Q: What does LDA give for Si3GeSn2 (Imm2) (under biaxial strain of -1% in the (001) plane)?
A: The mean atomic volume is 23.6 Å^3/atom.

Task: estimate the PBEsol result for YGa3Te4 (I422).
Answer: density of electronic states g(E) within roughly 0.2 eV on either side of the Fermi level 0.387 states/eV per atom

Q: What does PBE give for SiO2 (C2) (remark: doubtful)?
A: The mh* (harmonic average over directions) is 4.590 m₀.

Task: estimate the PBEsol result for Pt3Pd (Cmmm) (-0.5% uniaxial strain along [100]).
Answer: mean atomic volume 14.9 Å^3/atom

Task: estimate the PBE0@PBE result for HfO2 (P42/nmc).
Answer: calculated Eg^dir 7.276 eV
Experiment gives HfO2 (monoclinic, P21/c) a smallest direct gap of 5.61 eV (powder, 300 K, diffuse reflectance).

Task: estimate the PBEsol+D3(BJ) result for a sheet of As2Te3 (+1.5% uniaxial strain along a shortest lattice vector, other dimensions held).
Answer: IP 4.84 eV

Task: estimate the PBEsol result for AgO (P42/mmc) (under biaxial strain of -0.75% in the (001) plane).
Answer: min. optical phonon freq. at Γ (imag. as negative) 117.2 1/cm

Q: What does PBE give for Al4C2Ge (R3m) (at 1.5 GPa)?
A: The density of electronic states g(E) within roughly 0.2 eV on either side of the Fermi level is 0.272 states/eV per atom.

Q: What does EAM (force field) give for face-centered cubic Pd?
A: The GH is 49.35 GPa, the VRH Young's modulus is 136.5 GPa, the elastic constant C11 is 232.7 GPa, the elastic constant C12 is 175.7 GPa and the elastic constant C44 is 71.25 GPa.
When it is measured, the shear modulus is 50 GPa, the Young's modulus is 112 GPa, the C11 is 227.1 GPa (single crystal, 300 K), the C12 is 173 GPa (fcc) and the C44 is 71.73 GPa (single crystal, 300 K).

Task: estimate the PBE+D3(BJ) result for SnSe2 (P-3m1) (at the lattice parameters of PtSe2).
Answer: min. optical phonon freq. at Γ (imag. as negative) 184.1 1/cm

Q: What does PBE+D3(BJ) give for Ga6Al2TeSe7 (P3m1) (under biaxial strain of -1% in the (10-10) plane)?
A: The mean atomic volume is 24.8 Å^3/atom.

Task: estimate the PBE0 result for LiNbO3 (Amm2).
Answer: calculated Eg 4.58 eV
Measurements on LiNbO3 (R3c) find a band gap of 3.97 eV (optical absorption edge).

Q: What does PET-OMat-S (machine-learned potential) give for LaCuSi (P63/mmc)?
A: The mean atomic volume is 21.4 Å^3/atom.
When it is measured, the volume is 21.41 Å³/atom (diffraction).

Q: What does rev-vdW-DF2 give for B2NSb (P-6m2)?
A: The formation energy per atom is 1.59 eV/atom.

Q: What does PBE+D3(BJ) give for Al4TeSe2S (R3m)?
A: The formation energy per atom is -0.59 eV/atom.

Q: What does SevenNet-l3i5 (machine-learned potential) give for InB4As5 (R3m) (remark: doubtful: it relaxed to a cell whose proportions differ from the given one's by over 8%)?
A: The K0 is 87 GPa.

Task: estimate the PBE result for half-Heusler MgNiBi (F-43m).
Answer: a-axis length 6.276 angstrom, ρ 7.844 g/cm3, nearest-neighbor distance averaged over all atoms 2.718 angstrom, shortest center-to-vertex distance in the Bi coordination polyhedron 2.718 angstrom and distance from Bi to its farthest first-shell neighbor 2.718 angstrom
Measurements on MgNiBi (F-43m) find a = 6.15 Å (C1).

Q: What does PBEsol give for tetragonal CsAuCl3 perovskite (I4/mmm) (remark: without LO-TO splitting)?
A: The ω_max(Γ) is 335 1/cm.

Q: What does r²SCAN give for CuGaSSe (Pmm2)?
A: The ρ is 5.038 g/cm3, the nearest-neighbor distance averaged over all atoms is 2.322 angstrom, the a-axis length is 3.787 angstrom, the b lattice parameter is 3.853 angstrom, the cell length c is 5.518 angstrom and the ⟨d⟩ from the Ga site to its 4 NNs is 2.373 angstrom.

Task: estimate the r²SCAN result for O'3-NaNiO2 (C2/m) (-2.4% biaxial strain in the (001) plane).
Answer: distance from O to its farthest first-shell neighbor 1.885 angstrom and out-of-plane strain ε⊥ for the (001) orientation 1.573 %

Q: What does r²SCAN+rVV10 give for In3P2As (P3m1) (P3m1 ordered phase, 17% dissimilar pairs) (remark: doubtful: it includes the strain energy of another functional's geometry)?
A: The energy per atom referenced to the P3m1-ordered phase with 33% unlike pairs is -0.321 meV atom⁻¹.

Task: estimate the PBE result for LiZnP (F-43m) (under biaxial strain of -1% in the (001) plane).
Answer: static dielectric constant 15.7
Experimentally, unstrained LiZnP (zincblende, F-43m) has a static permittivity of 9.6.

Task: estimate the r²SCAN result for BaMnIn4O8 (Imm2).
Answer: net spin moment 0.36 μB per atom

Task: estimate the PBE result for CdZnS2 (P3m1) (-1% [0001] uniaxial strain).
Answer: calculated Eg^dir 1.494 eV